* Sc2ZrO5 (Cmcm), temperature: 300: DFT-r2SCAN phonon thermal conductivity κ_ph in the direction where it is highest, from the Boltzmann equation with r2SCAN at 300 K 14.46 W/(m·K), mean κ_lat at 300 K with no phonon–isotope scattering (r2SCAN phonon BTE) 12.86 W/(m·K), τ_4ph⁻¹/τ_tot⁻¹ for heat-carrying modes (r2SCAN-BTE, T = 300 K) 6.6 %, phonon MFP at 50% of cumulative κ_L at 300 K from the Boltzmann transport equation with r2SCAN 64.8 nm, κ_lat along the a axis at 300 K from the phonon Boltzmann equation in r2SCAN 13.62 W/(m·K), BTE-calculated b-direction phonon thermal conductivity κ_ph at 300 K in r2SCAN 10.27 W/(m·K)
* Cu6V2SeS7 (R3m), temperature: 300, grain: 50: r²SCAN+rVV10 phonon thermal conductivity κ_ph in the direction where it is highest, from the Boltzmann equation with r2SCAN at 300 K 9.63 W/(m·K), mean κ_lat at 300 K with no phonon–isotope scattering (r2SCAN phonon BTE) 9.19 W/(m·K), τ_4ph⁻¹/τ_tot⁻¹ for heat-carrying modes (r2SCAN-BTE, T = 300 K) 11.7 %, phonon MFP at 50% of cumulative κ_L at 300 K from the Boltzmann transport equation with r2SCAN 157.7 nm, κ_lat along the a axis at 300 K from the phonon Boltzmann equation in r2SCAN 8.79 W/(m·K), BTE-calculated b-direction phonon thermal conductivity κ_ph at 300 K in r2SCAN 8.79 W/(m·K)
* KLuMg6Se2S6 (R-3m), temperature: 300: DFT-r2SCAN phonon thermal conductivity κ_ph in the direction where it is highest, from the Boltzmann equation with r2SCAN at 300 K 11.81 W/(m·K), mean κ_lat at 300 K with no phonon–isotope scattering (r2SCAN phonon BTE) 8.96 W/(m·K), τ_4ph⁻¹/τ_tot⁻¹ for heat-carrying modes (r2SCAN-BTE, T = 300 K) 12.5 %, phonon MFP at 50% of cumulative κ_L at 300 K from the Boltzmann transport equation with r2SCAN 30.1 nm, κ_lat along the a axis at 300 K from the phonon Boltzmann equation in r2SCAN 11.81 W/(m·K), BTE-calculated b-direction phonon thermal conductivity κ_ph at 300 K in r2SCAN 11.81 W/(m·K)
* HgCd3GeTe6 (Cc), temperature: 300: DFT-r2SCAN phonon thermal conductivity κ_ph in the direction where it is highest, from the Boltzmann equation with r2SCAN at 300 K 0.44 W/(m·K), mean κ_lat at 300 K with no phonon–isotope scattering (r2SCAN phonon BTE) 0.42 W/(m·K), τ_4ph⁻¹/τ_tot⁻¹ for heat-carrying modes (r2SCAN-BTE, T = 300 K) 16.9 %, phonon MFP at 50% of cumulative κ_L at 300 K from the Boltzmann transport equation with r2SCAN 48.5 nm, κ_lat along the a axis at 300 K from the phonon Boltzmann equation in r2SCAN 0.44 W/(m·K), BTE-calculated b-direction phonon thermal conductivity κ_ph at 300 K in r2SCAN 0.40 W/(m·K)
* Sr2AlNbO6 (Fm-3m), temperature: 300, grain: 20: DFT-r2SCAN phonon thermal conductivity κ_ph in the direction where it is highest, from the Boltzmann equation with r2SCAN at 300 K 8.89 W/(m·K), mean κ_lat at 300 K with no phonon–isotope scattering (r2SCAN phonon BTE) 8.91 W/(m·K), τ_4ph⁻¹/τ_tot⁻¹ for heat-carrying modes (r2SCAN-BTE, T = 300 K) 17.6 %, phonon MFP at 50% of cumulative κ_L at 300 K from the Boltzmann transport equation with r2SCAN 6.7 nm, κ_lat along the a axis at 300 K from the phonon Boltzmann equation in r2SCAN 8.89 W/(m·K), BTE-calculated b-direction phonon thermal conductivity κ_ph at 300 K in r2SCAN 8.89 W/(m·K)
* β-Y2Si2O7 (C2/m), temperature: 300: DFT-r2SCAN phonon thermal conductivity κ_ph in the direction where it is highest, from the Boltzmann equation with r2SCAN at 300 K 10.76 W/(m·K), mean κ_lat at 300 K with no phonon–isotope scattering (r2SCAN phonon BTE) 8.43 W/(m·K), τ_4ph⁻¹/τ_tot⁻¹ for heat-carrying modes (r2SCAN-BTE, T = 300 K) 15.6 %, phonon MFP at 50% of cumulative κ_L at 300 K from the Boltzmann transport equation with r2SCAN 39.5 nm, κ_lat along the a axis at 300 K from the phonon Boltzmann equation in r2SCAN 10.72 W/(m·K), BTE-calculated b-direction phonon thermal conductivity κ_ph at 300 K in r2SCAN 6.23 W/(m·K); vs lab value: thermal conductivity 6.3 W/(m K) (polycrystal, 295 K, steady-state thermoreflectance)
* SnTe (Pnma), temperature: 300: r²SCAN+rVV10 phonon thermal conductivity κ_ph in the direction where it is highest, from the Boltzmann equation with r2SCAN at 300 K 2.06 W/(m·K), mean κ_lat at 300 K with no phonon–isotope scattering (r2SCAN phonon BTE) 1.37 W/(m·K), τ_4ph⁻¹/τ_tot⁻¹ for heat-carrying modes (r2SCAN-BTE, T = 300 K) 24.7 %, phonon MFP at 50% of cumulative κ_L at 300 K from the Boltzmann transport equation with r2SCAN 9.6 nm, κ_lat along the a axis at 300 K from the phonon Boltzmann equation in r2SCAN 0.63 W/(m·K), BTE-calculated b-direction phonon thermal conductivity κ_ph at 300 K in r2SCAN 2.06 W/(m·K); vs lab value: SnTe (Fm-3m): thermal conductivity 9.1 W/(m K) (300 K)
* corundum-type Mg4Ta2O9 (P-3c1): DFT-r2SCAN phonon thermal conductivity κ_ph in the direction where it is highest, from the Boltzmann equation with r2SCAN at 300 K 8.50 W/(m·K), ratio of lattice thermal conductivity to coefficient of linear thermal expansion at 300 K (r2SCAN) 0.97 MW/m
* MgGa2SiN4 (I-42m): DFT-r2SCAN phonon thermal conductivity κ_ph in the direction where it is highest, from the Boltzmann equation with r2SCAN at 300 K 89.00 W/(m·K), increase in κ_L from natural abundance to isotopically pure at 300 K in r2SCAN 6.9 %
* Sr3La4O9 (Cc): DFT-r2SCAN phonon thermal conductivity κ_ph in the direction where it is highest, from the Boltzmann equation with r2SCAN at 300 K 2.45 W/(m·K)
* Zn2Sb3As (P41), temperature: 300: DFT-r2SCAN phonon thermal conductivity κ_ph in the direction where it is highest, from the Boltzmann equation with r2SCAN at 300 K 6.19 W/(m·K), mean κ_lat at 300 K with no phonon–isotope scattering (r2SCAN phonon BTE) 5.78 W/(m·K), τ_4ph⁻¹/τ_tot⁻¹ for heat-carrying modes (r2SCAN-BTE, T = 300 K) 8.0 %, phonon MFP at 50% of cumulative κ_L at 300 K from the Boltzmann transport equation with r2SCAN 170.3 nm, κ_lat along the a axis at 300 K from the phonon Boltzmann equation in r2SCAN 6.19 W/(m·K), BTE-calculated b-direction phonon thermal conductivity κ_ph at 300 K in r2SCAN 6.19 W/(m·K)
* CdSb2 (I4122), temperature: 300: r²SCAN+rVV10 phonon thermal conductivity κ_ph in the direction where it is highest, from the Boltzmann equation with r2SCAN at 300 K 2.52 W/(m·K), mean κ_lat at 300 K with no phonon–isotope scattering (r2SCAN phonon BTE) 1.73 W/(m·K), τ_4ph⁻¹/τ_tot⁻¹ for heat-carrying modes (r2SCAN-BTE, T = 300 K) 14.7 %, phonon MFP at 50% of cumulative κ_L at 300 K from the Boltzmann transport equation with r2SCAN 40.1 nm, κ_lat along the a axis at 300 K from the phonon Boltzmann equation in r2SCAN 1.33 W/(m·K), BTE-calculated b-direction phonon thermal conductivity κ_ph at 300 K in r2SCAN 1.33 W/(m·K)
* MgBeS2 (I-42d), temperature: 300, grain: 20: r²SCAN+rVV10 phonon thermal conductivity κ_ph in the direction where it is highest, from the Boltzmann equation with r2SCAN at 300 K 25.49 W/(m·K), mean κ_lat at 300 K with no phonon–isotope scattering (r2SCAN phonon BTE) 24.96 W/(m·K), τ_4ph⁻¹/τ_tot⁻¹ for heat-carrying modes (r2SCAN-BTE, T = 300 K) 5.8 %, phonon MFP at 50% of cumulative κ_L at 300 K from the Boltzmann transport equation with r2SCAN 94.3 nm, κ_lat along the a axis at 300 K from the phonon Boltzmann equation in r2SCAN 25.49 W/(m·K), BTE-calculated b-direction phonon thermal conductivity κ_ph at 300 K in r2SCAN 25.49 W/(m·K)
* garnet-type Li3Sm3Te2O12: DFT-r2SCAN phonon thermal conductivity κ_ph in the direction where it is highest, from the Boltzmann equation with r2SCAN at 300 K 6.30 W/(m·K)
* Lu4SnGe2O12 (C2/m), temperature: 300: DFT-r2SCAN phonon thermal conductivity κ_ph in the direction where it is highest, from the Boltzmann equation with r2SCAN at 300 K 13.78 W/(m·K), mean κ_lat at 300 K with no phonon–isotope scattering (r2SCAN phonon BTE) 12.73 W/(m·K), τ_4ph⁻¹/τ_tot⁻¹ for heat-carrying modes (r2SCAN-BTE, T = 300 K) 2.7 %, phonon MFP at 50% of cumulative κ_L at 300 K from the Boltzmann transport equation with r2SCAN 99.3 nm, κ_lat along the a axis at 300 K from the phonon Boltzmann equation in r2SCAN 12.56 W/(m·K), BTE-calculated b-direction phonon thermal conductivity κ_ph at 300 K in r2SCAN 13.78 W/(m·K)
* MnSiN2 (I-42d), temperature: 300: DFT-r2SCAN (remark: without scattering by spins) phonon thermal conductivity κ_ph in the direction where it is highest, from the Boltzmann equation with r2SCAN at 300 K 62.57 W/(m·K), mean κ_lat at 300 K with no phonon–isotope scattering (r2SCAN phonon BTE) 58.34 W/(m·K), κ_lat along the a axis at 300 K from the phonon Boltzmann equation in r2SCAN 56.05 W/(m·K), BTE-calculated b-direction phonon thermal conductivity κ_ph at 300 K in r2SCAN 56.05 W/(m·K), lattice thermal conductivity along the c axis at 300 K (BTE, r2SCAN) 62.57 W/(m·K)